First-principles data

According to hybrid DFT (HSE06), wurtzite-structure AlN containing 4.17 at.% lithium and 4.17 at.% tantalum relative to total cations (stress-free, one quasi-random Al44Li2Ta2N48 cell) (remark: not checked against measurements) has a cell length a of 3.130 Å and a c-axis length of 4.970 Å.

At the DFT (r2SCAN) level, a random zinc-blende Ga0.25Al0.75Sb alloy shows a unit cell parameter a of 6.168 Å, a mean first-neighbor Al-Sb distance of 2.674 Å and a mean first-neighbor Ga-Sb distance of 2.662 Å.

At the hybrid DFT (HSE06) level, Y-doped wurtzite Al0.75Sc0.25N with Y on 12.5% of cation sites (stress-free, one quasi-random Al30Sc12Y6N48 cell) (remark: not checked against measurements) shows a cell length a of 3.323 Å and a c-axis length of 5.026 Å.

According to r2SCAN+rVV10, w-Al0.917Lu0.083N with a 180° domain wall on (11-20) (the armchair inversion boundary, one random arrangement of 240 sites) has an a-axis lattice constant of the single-domain state of 3.153 Å and a c (single domain) of 5.021 Å.

At the DFT-PBEsol level, Er-doped polar orthorhombic HfO2 (Pca2₁) with Er on 6.25% of cation sites and charge-compensating vacancies on 1.56% of O sites ((001) film at +2% biaxial strain, one quasi-random Hf30Er2O63 cell) (remark: not checked against measurements) shows a cell length a of 5.345 Å, a lattice parameter b of 5.132 Å and a c-axis length of 5.009 Å.

According to DFT-PBEsol, cubic zinc-blende (F-43m) Al0.83Sc0.17N with 12.5% O on the anion sublattice and compensating cation vacancies on 4.17% of cation sites (stress-free, one quasi-random Al38Sc8N42O6 cell) (remark: not checked against measurements) has a cell length a of 4.437 Å.

At the DFT (r2SCAN) level, wurtzite AlN with In on 16.7% of the cation sites ((0001) film at +1% biaxial strain, one quasi-random Al40In8N48 cell) (remark: not checked against measurements) shows a cell length a of 3.209 Å and a c-axis length of 5.079 Å.

According to DFT-PBEsol, layered hexagonal (held flat) GaN with La on 33.3% of the cation sites (clamped to the wurtzite phase's (0001) plane at +3% biaxial strain, one quasi-random Ga32La16N48 cell) (remark: not checked against measurements) has a cell length a of 3.534 Å and a c-axis length of 5.442 Å.

According to DFT-PBEsol, rutile-structured TiO2 ((001) film clamped to the lattice of WO2, space group I-4, the ideal rutile cell's axes a ≤ b) (remark: not checked against measurements) has an a-axis length of 4.890 Å, a b of 4.890 Å, a cell length c of 2.869 Å and a cell volume per formula unit of 34.30 Å^3.

At the DFT (LDA) level, wurtzite-structure GaN containing 8.33 at.% calcium and 8.33 at.% hafnium relative to total cations ((0001) film at -2% biaxial strain, one quasi-random Ga40Ca4Hf4N48 cell) (remark: not checked against measurements) shows a cell length a of 3.171 Å and a c-axis length of 5.260 Å.

At the r2SCAN+rVV10 level, h-BN-like GaN with 16.7% Gd substitution on the cation sublattice, layers constrained to be planar (clamped to the wurtzite phase's (0001) plane at -1% biaxial strain, one quasi-random Ga40Gd8N48 cell) (remark: not checked against measurements) shows a cell length a of 3.257 Å and a c-axis length of 5.401 Å.

According to r2SCAN+rVV10, polar orthorhombic (Pca21) HfO2 with N on 3.12% of the anion sites and F on 3.12% of the anion sites (stress-free, Hf32O60N2F2 cell) (remark: not checked against measurements) has a cell length a of 5.232 Å, a lattice parameter b of 5.026 Å and a c-axis length of 5.060 Å.

According to DFT (r2SCAN), polar orthorhombic (Pca21) Hf0.5Zr0.5O2 with Er on 6.25% of the cation sites and compensating vacancies on 1.56% of the O sites ((001) film at +2% biaxial strain, one quasi-random Hf15Zr15Er2O63 cell) (remark: not checked against measurements) has a cell length a of 5.382 Å, a lattice parameter b of 5.167 Å and a c-axis length of 5.049 Å.

According to DFT-PBEsol, rock salt Ga0.75Sc0.25N with O on 6.25% of the anion sites and compensating vacancies on 2.08% of the cation sites (stress-free, one quasi-random Ga35Sc12N45O3 cell) (remark: not checked against measurements) has a cell length a of 4.291 Å.

According to DFT (LDA), perovskite BaZrO3 with 1 Ca for Ba in 8 formula units (stress-free, space group Pm, pseudocubic axes a ≤ b ≤ c) (remark: not checked against measurements) has an a-axis length of 4.121 Å, a b of 4.127 Å, a cell length c of 4.153 Å, a cell volume per formula unit of 70.63 Å^3, a mean bridging-anion bond angle between neighbouring octahedra of 167.3 deg and a maximum absolute deviation of the lattice angles α, β, γ from 90° of 0.1 deg.

According to DFT (r2SCAN), Cd2Lu (P6/mmm) (remark: the lattice has imaginary phonons at 295 K in one or more functionals) has a cell length a of 4.872 Å and a unit cell dimension c of 3.367 Å.

According to RPBE, ScNiAl2 (Cmcm) has a cell length a of 4.0472 Å, a b of 9.6235 Å and a unit cell dimension c of 6.7565 Å.

According to DFT (r2SCAN), polar orthorhombic (Pca21) Hf0.5Zr0.5O2 with Ti on 6.25% of the cation sites ((001) film at -1% biaxial strain, one quasi-random Hf15Zr15Ti2O64 cell) (remark: not checked against measurements) has a cell length a of 5.212 Å, a lattice parameter b of 4.980 Å and a c-axis length of 5.093 Å.

Experiment gives Al3Ni (Pnma) a = 6.61 Å (ε, oP16, on the paper's own axes). At the DFT-PBEsol level, Al3Ni (Pnma) shows a cell length a of 6.5696 Å, a b of 7.3145 Å and a unit cell dimension c of 4.7794 Å.

According to DFT (LDA), perovskite SrTiO3 ((110) film clamped to the lattice of BaSnO3, space group Cc, pseudocubic axes a ≤ b) (remark: not checked against measurements) has an a-axis length of 3.914 Å, a b of 3.914 Å, a cell length c of 4.085 Å, a cell volume per formula unit of 62.34 Å^3, a mean bridging-anion bond angle between neighbouring octahedra of 165.5 deg and a maximum absolute deviation of the lattice angles α, β, γ from 90° of 5.1 deg.

According to DFT-PBEsol, rock salt Al0.67Sc0.33N with O on 12.5% of the anion sites and compensating vacancies on 4.17% of the cation sites (stress-free, one quasi-random Al30Sc16N42O6 cell) (remark: not checked against measurements) has a cell length a of 4.209 Å.

At the DFT (LDA) level, h-BN-like Al0.75Sc0.25N with 50% Ga substitution on the cation sublattice, layers constrained to be planar (stress-free, one quasi-random Ga24Sc12Al12N48 cell) shows a cell length a of 3.385 Å and a c-axis length of 4.410 Å.

At the DFT (LDA) level, orthorhombic Pca2_1 ZrO2:Al (6.25% of cation sites) with compensating vacancies on 1.56% and additional uncompensated vacancies on 3.12% of the O sites (stress-free, one quasi-random Zr30Al2O61 cell) (remark: not checked against measurements) shows a cell length a of 5.181 Å, a lattice parameter b of 4.991 Å and a c-axis length of 4.994 Å.

Experiment gives Ti2InC (P63/mmc) a = 3.134, c = 14.077 Å (polycrystal, X-ray diffraction). At the DFT-PBEsol level, Ti2InC (P63/mmc) shows a cell length a of 3.1076 Å and a unit cell dimension c of 14.0328 Å.

According to DFT-PBEsol, La-doped wurtzite AlN with La on 8.33% of cation sites ((0001) film at +2% biaxial strain, one quasi-random Al44La4N48 cell) (remark: not checked against measurements) has a cell length a of 3.250 Å and a c-axis length of 5.004 Å.

When Sn4Au (Ccce) is measured, a = 6.547, b = 11.757, c = 6.496 Å (X-ray diffraction, on the paper's own axes). At the DFT (r2SCAN) level, eta-Sn4Au (Ccce) (axes c < a < b) shows a cell length a of 6.544 Å, a b of 11.950 Å and a unit cell dimension c of 6.523 Å.

When RhLaSi3 (I4mm) is measured, a = 4.269, c = 9.829 Å (BaNiSn3 type, powder x-ray diffraction). At the DFT (r2SCAN) level, RhLaSi3 (I4mm) shows a cell length a of 4.272 Å and a unit cell dimension c of 9.868 Å.

Measurements on Au3In (Pmmn) find a = 4.746, b = 5.864, c = 5.168 Å (X-ray diffraction, on the paper's own axes). At the DFT-PBEsol level, Au3In (Pmmn) (with the a axis shorter than b) shows a cell length a of 4.7198 Å, a b of 5.8796 Å and a unit cell dimension c of 5.1584 Å.

At the hybrid DFT (HSE06) level, La-substituted wurtzite Zn0.67Mg0.33O (cation-site fraction 12.5%) with compensating cation vacancies (cation-site fraction 6.25%) (stress-free, one quasi-random Zn23Mg16La6O48 cell) (remark: not checked against measurements) shows a cell length a of 3.347 Å and a c-axis length of 5.165 Å.

At the r2SCAN+rVV10 level, the 180° domain wall on (10-10) in wurtzite Al0.833Lu0.167N (the zigzag inversion boundary IDB*, one random arrangement of 216 sites) shows an a-axis lattice constant of the single-domain state of 3.206 Å and a c (single domain) of 5.055 Å.

According to DFT-PBEsol, layered hexagonal (held flat) GaN with Sc on 33.3% of the cation sites (clamped to the wurtzite phase's (0001) plane at +1% biaxial strain, one quasi-random Ga32Sc16N48 cell) (remark: not checked against measurements) has a cell length a of 3.332 Å and a c-axis length of 4.749 Å.

At the DFT (LDA) level, polar orthorhombic (Pca21) Hf0.5Zr0.5O2 with Be on 3.12% of the cation sites and compensating vacancies on 1.56% of the O sites ((001) film at -2% biaxial strain, one quasi-random Zr16Hf15BeO63 cell) (remark: not checked against measurements) shows a cell length a of 5.087 Å, a lattice parameter b of 4.895 Å and a c-axis length of 5.101 Å.